First-principles data

r2SCAN gives Na3Mn2BiO6 (space group C2) a heat of formation of -1.80 eV per atom.
LDA predicts that C8H6Se2 (space group P21/c) (at 2 GPa) has a volume per atom of 10.1 Å³ per atom.
HISS predicts that rhombohedral Rh2RuAl4 (space group No. 160) (+2% (0001) biaxial strain) has a volume per atom of 14.7 Å³ per atom.
r2SCAN predicts that tetragonal AgZrNO (space group No. 123) (under 2.5 GPa pressure) has a lattice constant a of 3.324 angstrom, a cell length c of 4.403 angstrom, a mass per unit volume of 7.820 g cm⁻³, a mean nearest-neighbour (NN) spacing of 2.202 angstrom, a shortest N–neighbor distance in the first coordination shell of 2.202 angstrom and a maximum first-shell bond length around nitrogen of 2.350 angstrom.
AM05 predicts that V2GaB (space group P63/mmc) has a heat of formation of -0.39 eV per atom.
When ZrSe3 (P21/m) at ambient pressure is measured, the volume is 23.89 Å³/atom (diffraction). GFN1-xTB (tight binding) gives orthorhombic zirconium triselenide (ZrSe3) (space group No. 63) (under 4 GPa pressure) a volume per atom of 20.2 Å³ per atom.
HSE06 predicts that cubic LaAlF6 (space group No. 225) (-1% axial strain in the [110] direction) has an average electron effective mass of 0.63 mₑ.
MACE-MPA-0 (machine-learned potential) gives La4Y4SnGe3N2 (space group Amm2) a shear modulus (VRH average) of 40.04 GPa, a modulus of elasticity (Hill average) of 99.10 GPa, a Hill-averaged Poisson ratio of 0.237, an isotropic aggregate VP of 4.445 km s⁻¹, a shear sound speed (polycrystalline) of 2.608 km s⁻¹ and a Debye temperature from elastic constants of 291.7 K.